DFT results

Calculations on carbon diselenide (space group No. 167) with vdW-DF-C09 (remark: doubtful: it includes the strain energy of another functional's geometry) yield a formation energy of 0.86 eV per atom. With LAK, we obtain for PtZrS4 (space group No. 2) (remark: doubtful: it includes the strain energy of another functional's geometry) an energy relative to the P2/m order of -41.54 meV/atom. With r2SCAN+rVV10, we obtain for Fe2WCSn (space group No. 123) (ε_biax = +2% in the (001) plane) a density of states within about 0.2 eV of the Fermi level of 0.543 states/eV per atom, a spin polarisation near the Fermi level of -73.69 %, a largest spin moment on one atom of 2.275 μB, an orbital moment of the most magnetic element of 0.085 μB, an energy relative to the unstrained cell of 14.33 meV/atom and a mean in-plane stress, positive in tension of 8.308 GPa. Calculations on thallium pentasulfide (space group No. 12) with PET-MAD-S 1.6 (machine-learned potential) yield a lowest optical phonon at the zone centre (negative if imaginary) of -197.1 cm⁻¹. Calculations on GaZnTi (space group No. 194) with PET-OMat-S (machine-learned potential) yield a formation energy of -0.33 eV per atom. Calculations on C4H5BrClN3 (space group No. 2) (ε_biax = +3% in the (001) plane) with HISS yield a mean electron effective mass of 3.03 electron masses. Calculations on Zr2VS3Se3 (space group No. 146) with rev-vdW-DF2 yield a formation energy of -1.26 eV per atom. With MACE-MPA-0 (machine-learned potential), we obtain for Ni2Cd (space group No. 62) a shear modulus (Hill average) of 47.13 GPa, a Young's modulus (Hill average) of 125.1 GPa, a highest zone-centre vibration of the computed cell of 212.5 cm⁻¹, a Poisson's ratio (Hill average) of 0.327, a longitudinal speed of sound in a polycrystal of 4.464 km/s and a transverse speed of sound in a polycrystal of 2.264 km/s. With SOGGA, we obtain for strontium aluminum niobate (space group No. 12) a mean electron effective mass of 0.83 electron masses. When unstrained Y3GaO6 (Cmc21) is measured, the band gap is 5.49 eV (powder, UV-visible absorption). Calculations on Y3GaO6 (space group Cmc21) (+2.4% uniaxial strain along [100]) with HSE06 yield a theoretical smallest direct gap of 5.406 eV, an energy relative to the unstrained cell of 5.608 meV/atom and a uniaxial stress, positive in tension of 5.453 GPa. Calculations on SnMgS2 (space group No. 129) (lattice parameters set to MgSnSe2 values) with r2SCAN yield a mean distance to the nearest neighbour of 2.502 Å and a mean distance from the S site to its 6 nearest neighbours of 2.889 Å. Calculations on SnAuBa (space group No. 62) with PET-OMat-S (machine-learned potential) yield a volume of 29.6 Å³ per atom.